When LiSr2CuN2 (C2/m) is calculated with r2SCAN+rVV10, the calculated band gap is 0.66 eV.
When LaRh5Pd2In9 (Amm2) is calculated with r2SCAN meta-GGA, the calculated band gap is 0.00 eV.
We ran DD-r2SCANH with spin-orbit coupling on NaCd(SCN)3 (P63/m) and found that its calculated band gap is 6.78 eV.
When Ta2Pt2GaAl (P-4m2) is calculated with r2SCAN meta-GGA, the calculated band gap is 0.90 eV.
In experiments on MgF2 (P42/mnm), the band gap is 12.4 eV (reflectance). We ran r2SCAN meta-GGA on MgF2 (I4/m) and found that its calculated band gap is 8.12 eV.
When RbMoO3F (P21) is calculated with HSE06 hybrid DFT, the calculated band gap is 3.48 eV.
When K4Sr2As2O (I4/mmm) is calculated with HSE06 hybrid DFT, the calculated band gap is 1.84 eV.
We ran HSE06 hybrid DFT on LuAgS2 (Pnma) and found that its calculated band gap is 3.06 eV.